Computed values

Formula  Symmetry  Case  Theory  Result  lab value
CuBS2  I-42d  -  DD-RSH-CAM  calculated energy gap 3.16 eV  band gap = 3.61 eV (powder, UV-Vis diffuse reflectance)
GaAl2PAs2  I-4m2  +2% uniaxial strain along [001]  vdW-DF3-opt1  E_strained − E_unstrained 2.164 meV atom⁻¹; stress along the uniaxial loading direction (positive for tension) 1.609 GPa  -